Computed values

ilmenite NaSbO3 in R-3 (gap: HSE06, wavelength: 589, thickness: 500) was studied in an independent-particle absorption spectrum (r²SCAN, shifted to HSE06's gap), where its calculated energy of the absorption threshold above the fundamental gap equals 0.41 eV, its n(589 nm) equals 1.78 and its birefringence Δn at 589 nm equals 0.060. As measured, NaSbO3 (R-3) has a refractive index of 1.75 (powder, commercial grade, about 95% pure) and a size of the birefringence of 0.21 (at 589 nm, optically negative, rotary compensator).

Hf3HgN in Pm-3m was studied in r2SCAN, where its volume per atom equals 17.3 A^3/atom.

Within r2SCAN, CoPS3 (cobalt phosphorus trisulfide) in C2/m is found to have an E_f of -0.37 eV/atom.

BaMg2P2 in P-3m1 was studied in r2SCAN, where its theoretical density equals 3.28 g cm⁻³, its signed distance to the hull of all other phases (positive above) equals -116 meV per atom and its cohesive energy equals 3.58 eV/atom.

Within HSE06, SnB2O3F2 in P3 is found to have a calculated E_gap of 5.78 eV. As measured, SnB2O3F2 (P31m) has a band gap of 5.1 eV (powder, UV-vis reflectance).

Within r²SCAN+rVV10, CsNaSe in P63/mmc is found to have an E_f of -1.26 eV/atom.

Ga2Si2O7 in P-1 was studied in r2SCAN, where its signed distance to the hull of all other phases (positive above) equals 32 meV per atom.

Ti4TaMo2In in P4/mmm (without spin polarization) was studied in r2SCAN, where its calculated E_gap equals 0.00 eV.